Simulation summary

## O6Pd3Sr (space group Cmmm)
DFT-HSE06 results
calculated bandgap energy: 1.03 eV

## CaCu2Se4Sn (space group I-4)
DFT-r2SCAN results
V/N: 25.9 Å3/atom

## RbS32Sc13Ti6 (space group P2/m)
r2SCAN+rVV10 results
V/N: 23.8 Å3/atom

## Re2O7 (space group P21/m)
DFT-r2SCAN results
V/N: 15.2 Å3/atom
experiment: Re2O7 (P212121): volume 14.38 Å³/atom (diffraction)

## AuIn3Ni (space group P3m1)
r2SCAN+rVV10 results
shear elastic modulus: 34 GPa
E: 91 GPa

## BaCu13 (space group Fm-3c)
DFT-r2SCAN results
shear elastic modulus: 43 GPa
E: 115 GPa

## alpha-quartz GeO2 (space group P3121), Ga on Ge's site
r2SCAN, against HSE06's band edges results
Ga acceptor level above the valence band maximum: 2.24 eV
depth of the deepest CTL from the closest band edge: 2.24 eV

## TiTc2Al (space group Fm-3m), (110) surface
DFT-r2SCAN results
surface energy σ: 2.20 J/m2